DFT results

Within GGA-PBE, a (100) slab of monoclinic Ir2GeSi (space group P21, no. 4) (thickness t = 9.7 Å) is found to have a surface energy of 1.0 J/m².
Within r2SCAN+rVV10, cubic NbO (space group Pm-3m, no. 221) is found to have a density of electronic states g(E) within roughly 0.4 eV on either side of the Fermi level of 0.351 states/eV per atom.
Within r²SCAN, monoclinic Li2CO3 (space group C2/m, no. 12) is found to have a cell volume per atom of 9 Å³/atom. Measurements on Li2CO3 (C2/c) find a volume of 9.74 Å³/atom (diffraction).
Within GGA-PBEsol, hexagonal RhCo (space group P-6m2, no. 187) is found to have a unit cell dimension a of 2.619 Å and a unit cell dimension c of 4.135 Å.
A (111) slab of CaF2-type CoSi2 (thickness t = 15.3 Å) was studied in GGA-PBEsol, where its average nearest-neighbor distance equals 2.295 Å, its film thickness measured between the outermost atomic centers equals 13.66 Å and its min. internuclear distance equals 2.276 Å.
Within PET-OMat-S (machine-learned potential), a neutral Ti vacancy in TiNb2TaC4 (space group P2/m) (32-atom cell, from the pure elements) is found to have a formation energy E_f of 5.3 eV.
A (11-20) slab of rhombohedral NaBiF4 (space group R-3m, no. 166) (thickness t = 4.0 Å) was studied in PET-OMAD-S (machine-learned potential), where its surface energy equals 0.3 J/m².
A (11-20) slab of hexagonal AgAlO2 (space group P63/mmc, no. 194) (thickness t = 7.2 Å) was studied in PW91 (remark: doubtful: it includes the strain energy of another functional's geometry), where its surface energy equals 1.2 J/m².